First-principles data

| Compound | Symmetry | lab value | Theory | Remark | Result |
|---|---|---|---|---|---|
| La4ScZn5 | P4/mmm | - | r2SCAN | - | hyperbolic bandwidth 0.00 eV; ⟨ε_2^inter⟩ (800–2500 nm) 40 |
| CsNa2NpO5 | Immm, No. 71 | - | r2SCAN | elastically unstable | calculated density 5.59 g cm⁻³ |
| Mn2TiTe4 | C2/m, No. 12 | - | r2SCAN | - | manganese 3d occupation number per atom 5.4; mean energy of the filled manganese 3d states measured from the Fermi level -3.83 eV; titanium 3d occupation number per atom 2.8; mean energy of the filled titanium 3d states measured from the Fermi level -2.20 eV; tellurium 5s occupation number per atom 1.8; mean energy of the filled tellurium 5s states measured from the Fermi level -11.57 eV |
| (NH4)2Zn2P6O18·8H2O | P-1 | volume = 9.66 Å³/atom (diffraction) | r2SCAN+rVV10 | - | average volume per atom 9 Å³ per atom |
| Sr2Pt4Ga3Ge | P-4m2, No. 115 | - | r2SCAN | - | average Bader charge of Sr 1.44 e; average Bader charge of Pt -1.18 e; average Bader charge of Ga 0.52 e; average Bader charge of Ge 0.26 e |
| LaFeO3 (lanthanum ferrite) | Imma, No. 74 | - | r2SCAN+U | - | electron effective mass along [100] 9.1 m0; m_e* along c 9.4 m0; m_e* along b 19 m0 |
| TlV2WO8 | C2/m, No. 12 | - | r2SCAN+U | - | formation energy from the elements -2.1 eV per atom |
| ordered Sr0.5Ca0.5Br2 | P2/m, No. 10 | - | HSE06 | - | theoretical smallest direct gap 5.56 eV; theoretical band gap with SOC 5.48 eV |
| Sr2Pd2Zn3 | C2/m, No. 12 | - | r2SCAN | - | ε_2 at 3 eV excluding the intraband (Drude) term 7.5; ε_2 at 5 eV excluding the intraband (Drude) term 3.8 |
| LaMg4Ir2 | P42/mnm, No. 136 | - | r2SCAN | - | reflectance at 450 nm 55 %; reflectance at 550 nm 57 %; reflectance at 633 nm 59 %; reflectance at 650 nm 60 % |
| Na6(SO4)2IF | Fm-3m, No. 225 | - | r2SCAN | - | S–O nearest-neighbor distance 1.49 Å; Na–F nearest-neighbor distance 2.19 Å; Na–I nearest-neighbor distance 2.93 Å |
| ScTiSbO6 | P-31c, No. 163 | - | r2SCAN | - | r²SCAN bandgap excluding SOC 3.19 eV |
| HgPaCl4 | Imma, No. 74 | - | r2SCAN+rVV10 | - | m_e* along c 3.5 m0; electron effective mass along [100] 5.2 m0 |
| Sr2CaAl2P4 | C2/m | - | r2SCAN | - | stiffness coefficient c11 100 GPa; stiffness coefficient c12 22.8 GPa; stiffness coefficient c13 21.2 GPa; stiffness coefficient c22 131 GPa; stiffness coefficient c23 26.2 GPa; stiffness coefficient c33 107 GPa |
| YAuTe2 | Amm2 | - | r2SCAN+rVV10 | - | plasma energy 4.90 eV; rms electron group velocity at E_F 11.9 ×10⁵ m/s; product of resistivity and mean free path 24.5 ×10⁻¹⁶ Ω m²; lowest plasma frequency ω_p 0.33 eV; maximum plasma energy ħω_p 6.10 eV; resistivity scaling figure of merit ρλ for the best axis 15.6 ×10⁻¹⁶ Ω m² |
| TlGdZnSe3 | Cmcm, No. 63 | - | r2SCAN+rVV10 | - | ΔE_hull 31 meV per atom; energy of cohesion 4.03 eV per atom; calculated density 6.84 g cm⁻³; SOC-corrected formation energy -1.266 eV per atom |
| Cs2Pb(TeO3)2 | R-3m | - | r2SCAN | - | ΔE_hull 10 meV per atom; energy of cohesion 3.77 eV per atom; calculated density 5.59 g cm⁻³; SOC-corrected formation energy -1.385 eV per atom |
| C10H14ClMnN5O5 | P-1 | - | r2SCAN+rVV10 | - | stiffness coefficient c11 27.1 GPa; stiffness coefficient c12 13.5 GPa; stiffness coefficient c13 14.1 GPa; stiffness coefficient c22 65.0 GPa; stiffness coefficient c23 28.2 GPa; stiffness coefficient c33 32.7 GPa |
| YInBi2 | P4/mmm, No. 123 | - | r2SCAN+rVV10 | - | reflectance at 450 nm 59 %; reflectance at 550 nm 65 %; reflectance at 633 nm 68 %; reflectance at 650 nm 68 % |
| NbCoRhGa | F-43m, No. 216 | - | r2SCAN | - | ε_2 at 3 eV excluding the intraband (Drude) term 26; ε_2 at 5 eV excluding the intraband (Drude) term 11 |
| Rb4OICl | Cmcm | - | HSE06 | - | theoretical band gap E_g 1.9 eV |
| Sc2V3Si4 | P21/c, No. 14 | - | r2SCAN | - | Sc 3d partial density of states at the Fermi level per eV per Sc atom 0.45; V 3d partial density of states at the Fermi level per eV per V atom 0.86; Si 3p partial density of states at the Fermi level per eV per Si atom 0.088 |
| SrPdF6 | R-3m, No. 166 | - | HSE06 | - | theoretical band gap E_g 4.2 eV |
| CePdSn | Pnma | - | r2SCAN | - | Fermi-level density of states 0.84 per eV per atom |